Computed values

| formula | space group | measured | method | atomic volume [Å³ per atom] |
|---|---|---|---|---|
| HfBeZn | No. 194 | - | r²SCAN+rVV10 | 14.7 |
| RaSrI4 | No. 4 | - | HSEsol | 45.0 |
| Ra2SrSi2O7 | No. 113 | - | r²SCAN | 18.0 |
| KCu2NbSe4 | No. 40 | volume = 25.42 Å³/atom (diffraction) | GGA-PBE | 27.1 |